Computed values

Sr24Hf5TiO36(10-11) surface [P-3, trigonal] | r2SCAN | surface energy 1.08 J/m²
CsCl-type RhGa(210) surface | r²SCAN+rVV10 | surface energy 1.86 J/m²
HfRe2(20-23) surface [P6_3/mmc, hexagonal] | r2SCAN | surface energy 3.22 J/m²
Hf4NiGa [P4/mcc, tetragonal] | r2SCAN | density 12.45 g/cm³ | energy above competing phases 26 meV/atom | cohesive energy 5.87 eV/atom | states at Fermi level 0.92 per eV per atom
KZn4P3 [P4/mmm, tetragonal] | HSE06 | calculated least direct gap 1.07 eV
Ta2NbN [P4/nmm], (001) surface, slab: large | r2SCAN | adsorption energy of H by r2SCAN 0.29 eV | adsorption energy of N by r2SCAN 0.96 eV | adsorption energy of H less that of N by r2SCAN -0.67 eV
ScHfGe4 [Amm2] | r2SCAN | elongation of the equilibrium shape 1.03 | flatness of the equilibrium shape 1.11 | share of the equilibrium shape on its main form of face 29.6 % | mean surface energy of the equilibrium shape 1.25 J/m² | formation energy of a 5 nm particle -0.364 eV per atom | sphericity of the equilibrium shape 0.94
Mg3UN4 [P2/c], interstitial H | r2SCAN | binding energy of one added H atom -0.47 eV | volume that one added H atom takes up 4.3 Å³ | change of the cell's net moment with one H atom added 1 μB
Ba2SnS4 [P21/c] | r²SCAN+rVV10 | magnetic moment 0.00 μB per atom
V6IrSi [F4132] | r2SCAN | volume 13.1 Å³ per atom
Hf2TcOs [Fm-3m], (110) surface | r2SCAN | surface energy 2.73 J/m²
ZrBeSi [P63/mmc] | r2SCAN | volume 14.5 Å³ per atom
CuSnF6 [P-1, triclinic] | r²SCAN+rVV10 | elongation of the equilibrium shape 1.195 | flatness of the equilibrium shape 1.16 | share of the equilibrium shape on its main form of face 38 % | mean surface energy of the equilibrium shape 0.42 J/m² | formation energy of a 5 nm particle -2.362 eV per atom | sphericity of the equilibrium shape 0.81
Ba6La2Ga4O15 [Cc, monoclinic] | r2SCAN | formation energy -2.83 eV per atom
AgHf8Ti15O48 [Cm, monoclinic] | r2SCAN (remark: the magnetic order is undecided) | magnetic moment 0.01 μB per atom
Lu2IrIn(110) surface [P4/mmm, tetragonal] | r2SCAN | surface energy 1.12 J/m²
HfZr4O [C2/c], interstitial Si | r2SCAN | binding energy of one added Si atom -0.12 eV | volume that one added Si atom takes up 18.3 Å³ | change of the cell's net moment with one Si atom added 0.00 μB
Lu6In5SbO18 [Cm, monoclinic] | r²SCANh | volume 13.6 Å³ per atom
LaAs2P3(100) surface [P2_1/m, monoclinic] | the study of adsorption in HSE06 (starting from r²SCAN+rVV10's structures) | adsorption energy of O by HSE06 -0.13 eV | adsorption energy of S by HSE06 -0.52 eV | adsorption energy of O less that of S by HSE06 0.40 eV
indium monoselenide (InSe) [Pnnm, orthorhombic] | r2SCAN | formation energy -0.65 eV per atom; vs measured: InSe (phase not stated): formation enthalpy = -120 kJ/mol
LiPt7 [Fm-3m, cubic] | r2SCAN | calculated band gap 0.00 eV
MgMo2O4 [Fd-3m], (111) surface | r²SCAN+U | surface energy 1.84 J/m²
tetragonal scheelite BVO [I4_1/a, tetragonal] | HSE06 | volume 12.7 Å³ per atom; vs measured: BiVO4 (Pbcn): volume = 13.51 Å³/atom (diffraction)
LiPa3O8 [I4/mmm] | HSE06 | calculated band gap 4.32 eV
ZrGeSi(151) surface [Cmcm, orthorhombic] | r2SCAN | surface energy 1.44 J/m²
SrCaAg2 [Pmma, orthorhombic] | r2SCAN | magnetic moment 0.00 μB per atom
KMgAs [P4/nmm, tetragonal] | r2SCAN | volume 26.8 Å³ per atom
HgBeSe2 [I-42d, tetragonal] | the study of doping limits (r²SCAN, against HSE06's band edges) | n-type doping limit below the conduction-band bottom 0.263 eV | p-type doping limit above the valence-band top -0.26 eV
CsCeCdTe3 [Cmcm, orthorhombic] | r²SCAN+rVV10 | calculated band gap 1.07 eV
ZrGeTe4 [Cmc2_1, orthorhombic], neutral v(Ge) defect | r²SCAN+rVV10 | change of the net moment by a vacancy 0.00 μB
BiSb3Se6 [P21/m] | r²SCAN+rVV10 | shear modulus 14 GPa | Young's modulus 37 GPa
Fe3Al2Ge(10-12) surface [P-3m1, trigonal], no spin | r²SCAN+rVV10 | surface energy 2.62 J/m²